First-principles data

## IrAg (space group P-6m2)
r²SCAN results
E_form: 0.38 eV/atom

## wurtzite CdSe (space group No. 186)
GGA-PBEsol results
wavenumber of the lowest-lying optical phonon at the Brillouin zone centre (negative if imaginary): 29.81 cm⁻¹
κ_l,avg (300 K): 7.580 W/m·K
lattice thermal conductivity κ_⊥ (normal to c) at room temperature: 7.299 W/m·K
c-axis component of the lattice thermal conductivity tensor at room temperature: 8.143 W/m·K
κ_l,avg (300 K, no isotope scattering): 7.794 W/m·K
measured: thermal conductivity 0.063 W/(cm K) (300 K), thermal conductivity 6.2 W/(m K) (hexagonal, point group 6mm, single crystal, in the basal plane, 293 K), thermal conductivity 6.9 W/(m K) (hexagonal, point group 6mm, single crystal, along c, 293 K)

## MAX-phase Ti2CGe, under 6 GPa
LDA results
average volume per atom: 12.3 A^3/atom

## trigonal ScGaN2 (space group No. 156)
LDA results
calculated bandgap energy: 2.53 eV

## trigonal AgCuAl (space group No. 156)
r²SCAN results
single-crystal elastic constant C13: 73.34 GPa
single-crystal elastic constant C33: 209.6 GPa
single-crystal elastic constant C44: 34.22 GPa
direction-averaged Drude plasma frequency: 7.778 eV
bare in-plane plasma frequency ω_p,ab: 7.542 eV
c-axis unscreened plasma energy: 8.231 eV

## W (space group Im-3m)
PW91 results
average volume per atom: 16.1 A^3/atom
measured: volume 15.85 Å³/atom (diffraction)

## trigonal SrMg2N2 (space group No. 164), +1.6% biaxial strain parallel to (0001)
r²SCAN results
average volume per atom: 14.7 A^3/atom

## Cd3STe2 (space group I-4m2)
GGA-PBE results
average volume per atom: 32.6 A^3/atom

## SnGe (space group F-43m), -1.5% biaxial strain in the (001) plane
GGA-PBEsol results
speed of sound (longitudinal, polycrystalline): 4.177 km s⁻¹
S-wave velocity of the polycrystalline material: 2.344 km s⁻¹
Debye temperature Θ_D from the average sound velocity: 255.6 K

## cubic Zr3TiN4 (space group No. 221)
LAK results
remark: doubtful: it includes the strain energy of another functional's geometry
E_form: -1.77 eV/atom

## rhombohedral ZnSiN2 (space group No. 166), uniaxially strained by +3% along [1-100]
SevenNet-l3i5 (machine-learned potential) results
E(ε) − E(0): 7.448 meV per atom
longitudinal stress in uniaxial tension (+) or compression (−): 9.976 GPa

## fluorite-type PtAl2 (space group Fm-3m), +2.4% biaxial strain in the (110) plane, other dimensions held
SevenNet-l3i5 (machine-learned potential) results
E(ε) − E(0): 15.79 meV per atom
average in-plane stress (σ_xx + σ_yy)/2 (tensile > 0): 5.697 GPa

## cristobalite-type BPO4 (space group No. 82), -1.5% biaxial strain parallel to (100)
GGA-PBEsol results
wavenumber of the lowest-lying optical phonon at the Brillouin zone centre (negative if imaginary): 232.6 cm⁻¹
κ_l,avg (300 K): 48.49 W/m·K
lattice thermal conductivity κ_⊥ (normal to c) at room temperature: 51.20 W/m·K
c-axis component of the lattice thermal conductivity tensor at room temperature: 43.07 W/m·K
κ_l,avg (300 K, no isotope scattering): 48.72 W/m·K

## rock-salt InTe, -1% biaxial strain parallel to (111)
GGA-PBEsol results
electrical resistivity at 300 K: 17.3 μΩ-cm

## c-BN, -1% biaxial strain parallel to (111)
GGA-PBEsol results
Poisson's ratio from the Hill-averaged bulk and shear moduli: 0.132
speed of sound (longitudinal, polycrystalline): 16.29 km s⁻¹
S-wave velocity of the polycrystalline material: 10.61 km s⁻¹
Debye temperature Θ_D from the average sound velocity: 1932 K
measured: unstrained BN (cubic, F-43m): Poisson's ratio 0.15, longitudinal speed of sound 16.365 km/s (polycrystal, sintered single-phase compact); unstrained BN (zincblende, F-43m): transverse speed of sound 10780 m/s (orientational average, from measured elastic moduli), Debye temperature 1700 K

## tetragonal CoRuAl2 (space group No. 123), (2,2) superlattice
GGA-PBEsol results
average DOS within approximately ±0.4 eV of the Fermi level: 0.591 states/eV per atom

## tetragonal Ti2NbCN2 (space group No. 107), same cell size and shape as Ti2VCN2
r²SCAN results
product of resistivity and electron mean free path along the c direction: 16.92 10⁻¹⁶ Ω m²

## orthorhombic SnGe3O8 (space group No. 71)
GGA-PBEsol results
Voigt–Reuss–Hill shear modulus: 110.4 GPa
Young's modulus E in the Hill approximation: 282.6 GPa
maximum zone-centre phonon frequency ω_max of the modelled cell: 819.0 cm⁻¹
mixing energy relative to SnO2 and GeO2 in the P42/mnm structure: 38.41 meV per atom
Poisson's ratio from the Hill-averaged bulk and shear moduli: 0.280
speed of sound (longitudinal, polycrystalline): 7.549 km s⁻¹

## B2 RhAl (space group Pm-3m)
GGA-PBEsol results
remark: doubtful
average DOS within approximately ±0.4 eV of the Fermi level: 0.287 states/eV per atom

## AlB2-type VB2 (space group No. 191)
r²SCAN results
basal-plane ρ_e-ph at room temperature: 9.312 μΩ-cm
phonon-induced electrical resistivity in the c direction at room temperature: 6.520 μΩ-cm
e-ph coupling constant: 0.319
electron mean free path λ (300 K): 9.424 nm
measured: resistivity 23 μΩ cm (AlB2 type), resistivity 13 μΩ cm

## chalcopyrite-type LiPN2
GW (G0W0 from PBEsol) results
calculated minimum direct energy gap: 6.210 eV

## tetragonal Ti2PtAl (space group No. 139)
r²SCAN results
in-plane ρλ product: 5.631 10⁻¹⁶ Ω m²
product of resistivity and electron mean free path along the c direction: 11.82 10⁻¹⁶ Ω m²

## cubic LiCo2Ge (space group No. 225)
PET-OMat-S (machine-learned potential) results
average volume per atom: 11.0 A^3/atom
measured: volume 11.41 Å³/atom (diffraction)

## K4CdP2 (space group R-3m)
r²SCAN results
average volume per atom: 36.1 A^3/atom

## tetragonal Ga3P2As (space group No. 119)
WC results
average volume per atom: 21.0 A^3/atom

## half-Heusler TiCoSb, -1.2% biaxial strain parallel to (001)
HSE results
calculated bandgap energy: 1.49 eV

## tetragonal InGaN2 (space group No. 115)
PET-OMAD-S (machine-learned potential) results
E_form: -0.26 eV/atom

## cubic ZrTi3C4 (space group No. 221)
GGA-PBEsol results
compression modulus: 252 GPa

## 2H-SnS2 (space group P-3m1), -0.8% biaxial strain in the (0001) plane
HSE06@PBE results
calculated minimum direct energy gap: 2.701 eV
measured: unstrained SnS2 (CdI2 type (C6), P-3m1): smallest direct gap 2.88 eV (direct transition, optical absorption)

## C (space group R-3m), -3% biaxial strain in the (0001) plane, other dimensions held
rev-vdW-DF2 results
E(ε) − E(0): 67.76 meV per atom
average in-plane stress (σ_xx + σ_yy)/2 (tensile > 0): -42.11 GPa

## cubic InAlSi (space group No. 216)
GGA-PBEsol results
average volume per atom: 21.6 A^3/atom

## B2AsSb (space group P-4m2), +3% biaxial strain in the (100) plane
PET-OMat-S (machine-learned potential) results
average volume per atom: 17.0 A^3/atom